PBEsol predicts that the Ni-Ag-Cu compound NiAgCu₂ in P2₁/m has a lattice parameter a of 4.546 Å, a b of 2.639 Å, a lattice constant c of 8.496 Å, a mass per unit volume of 9.731 g/cm3, a mean NN distance of 2.507 Å and a β (conventional cell) of 100.5 deg.
PBE+U predicts that EuBi2Al2O7 in R32 has a lattice parameter a of 5.503 Å and a lattice constant c of 23.69 Å.
In experiments on TiFe (Pm-3m), a = 2.976 Å and the density is 6.5 g/cm³ (CsCl type). PBE predicts that TiFe in Pm-3m has a lattice parameter a of 2.953 Å, a mass per unit volume of 6.689 g/cm3 and a mean NN distance of 2.557 Å.
PBE predicts that Na3BiSe3 in P213 (at 1 GPa) has a lattice parameter a of 8.900 Å, a mass per unit volume of 4.852 g/cm3, a mean NN distance of 2.854 Å, a shortest center-to-vertex distance in the Se coordination polyhedron of 2.742 Å, a longest Se bond length in the first coordination shell of 2.742 Å and a relative volume variation of -4.593 %.
In experiments on Na3Hg (α, Na3As type, P63/mmc) at ambient pressure, the density is 3.56 g/cm³ (307 K, X-ray density from lattice parameters). PBEsol predicts that Na3Hg in Fm-3m (at 4.5 GPa) has a lattice parameter a of 7.100 Å, a mass per unit volume of 5.003 g/cm3, a mean NN distance of 3.074 Å, a shortest center-to-vertex distance in the Na coordination polyhedron of 3.074 Å, a longest Na bond length in the first coordination shell of 3.074 Å and a relative volume variation of -18.02 %.
PBE gives BaSrSb₄O₁₂ in P2/m (-2.25% biaxial strain in the (001) plane) a lattice parameter a of 5.253 Å, a b of 9.101 Å, a lattice constant c of 5.796 Å, a mass per unit volume of 5.417 g/cm3, a mean NN distance of 2.075 Å and a shortest center-to-vertex distance in the Ba coordination polyhedron of 2.670 Å.
r2SCAN gives the Ru-Pt compound Ru₉Pt in P6̄m2 a lattice parameter a of 2.711 Å, a lattice constant c of 21.49 Å, a mass per unit volume of 13.40 g/cm3, a mean NN distance of 2.627 Å, a shortest center-to-vertex distance in the Ru coordination polyhedron of 2.591 Å and a longest Ru bond length in the first coordination shell of 2.776 Å.
PBEsol gives the hafnium tantalum carbide Hf₂Ta₃C₅ in R3̄m (+1% biaxial strain in the (0001) plane) a lattice parameter a of 3.212 Å, a lattice constant c of 38.80 Å, a mass per unit volume of 13.79 g/cm3, a mean NN distance of 2.250 Å, a shortest center-to-vertex distance in the Ta coordination polyhedron of 2.237 Å and a longest Ta bond length in the first coordination shell of 2.242 Å.
PBE predicts that the magnesium zinc oxide MgZnO₂ in Cm has a lattice parameter a of 11.87 Å, a b of 3.301 Å, a lattice constant c of 7.744 Å, a mass per unit volume of 4.119 g/cm3, a mean NN distance of 1.990 Å and a β (conventional cell) of 104.1 deg.
PBE+D3(BJ) predicts that Ga₂TeSe in P3m1 has a lattice parameter a of 3.938 Å, a lattice constant c of 16.15 Å, a mass per unit volume of 5.298 g/cm3, a mean NN distance of 2.517 Å, a shortest center-to-vertex distance in the Se coordination polyhedron of 2.528 Å and a longest Se bond length in the first coordination shell of 2.529 Å.
In experiments on unstrained NiF2 (P42/mnm), the density is 4.72 g/cm³ (pycnometry in benzene). In experiments on unstrained NiF2 (rutile, P42/mnm), a = 4.65, c = 3.08 Å. PBEsol gives rutile NiF₂ (-0.8% biaxial strain in the (001) plane) a lattice parameter a of 4.597 Å, a lattice constant c of 3.063 Å, a mass per unit volume of 4.962 g/cm3, a mean NN distance of 1.971 Å, a shortest center-to-vertex distance in the F coordination polyhedron of 1.971 Å and a longest F bond length in the first coordination shell of 1.995 Å.
PBE gives the Mg-V compound Mg₇V in I4/mmm (-2.4% biaxial strain in the (110) plane) a lattice parameter a of 6.300 Å, a lattice constant c of 8.505 Å, a mass per unit volume of 2.178 g/cm3, a mean NN distance of 3.036 Å, a shortest center-to-vertex distance in the Mg coordination polyhedron of 3.036 Å and a longest Mg bond length in the first coordination shell of 3.150 Å.